r²SCAN predicts that cubic radium lutetium ruthenium oxide (Ra2LuRuO6) (Fm-3m) has a total magnetic moment per atom of 0.00 μ_B/atom. r²SCAN gives SrPt6Al12 (R-3m) an average volume of strontium atoms by Bader partitioning of 20.1 Å^3, an average volume of platinum atoms by Bader partitioning of 34.3 Å^3 and an average volume of aluminum atoms by Bader partitioning of 8.4 Å^3. r2SCAN+rVV10 gives C6H2CaO4S (Pbcm) a CBM effective mass of 3.60 mₑ. r²SCAN gives tetragonal Ba-Sr-Zn compound Ba2SrZn (P4mm) an absolute value of the nuclear quadrupole coupling constant of zinc of 3.65 MHz and a highest pure quadrupole resonance frequency of zinc of 1.10 MHz. r²SCAN predicts that monoclinic Ba-Cu-Zn compound Ba3Cu4Zn2 (C2/m) has an intraband plasma frequency of 3.02 eV, an rms band velocity at the Fermi level of 3.90 ×10⁵ m/s, a ρλ of 23.2 ×10⁻¹⁶ Ω m², a minimum unscreened plasma frequency of 2.11 eV, a max. plasma freq. of 3.81 eV and a ρλ along the most favorable axis of 17.0 ×10⁻¹⁶ Ω m². r²SCAN predicts that Ti3Ir2PdGaAl2 (Amm2) has a bulk elastic modulus of 182 GPa. r2SCAN+U+rVV10 gives triclinic TlMoHCl6 (P1) an absolute local spin moment on Mo including SOC of 1.41 μ_B. r²SCAN predicts that NiAs-type palladium monoantimonide has a product of resistivity and electron mean free path along the least favourable axis of 10.4 ×10⁻¹⁶ Ω m². GW (G₀W₀@HSE06) gives tetragonal bismuth oxytelluride (I4/mmm) a calculated electronic band gap of 0.54 eV. r2SCAN+rVV10 predicts that monoclinic rubidium lanthanum protactinium selenide (Rb2LaPaSe4) (P2/m) has an average volume of rubidium atoms by Bader partitioning of 28.6 Å^3, an average volume of lanthanum atoms by Bader partitioning of 22.6 Å^3, an average volume of protactinium atoms by Bader partitioning of 23.5 Å^3 and an average volume of selenium atoms by Bader partitioning of 38.9 Å^3. In the lab, AgNbO3 (Pbcm) shows a band gap of 2.8 eV (polycrystal, UV-vis absorption). HSE06 predicts that orthorhombic silver niobium oxide (Pbcm) has a calculated electronic band gap of 3.16 eV. r²SCAN predicts that Hf2Zr6Pd3Ag (P4/mmm) (remark: metallic, and in good metals electrons carry most of the heat) has a B/G ratio of 2.51, a speed of longitudinal sound waves of 4.60 km s⁻¹, a transverse speed of sound of 2.34 km s⁻¹, an average elastic wave velocity vm of 2.63 km s⁻¹, a ΘD of 287 K and a minimum lattice thermal conductivity of 0.70 W/mK.